Formula; Functional; Atomic volume [A^3/atom]; observed
beta-cobalt; PBEsol; 10.4; volume = 11.13 Å³/atom (diffraction)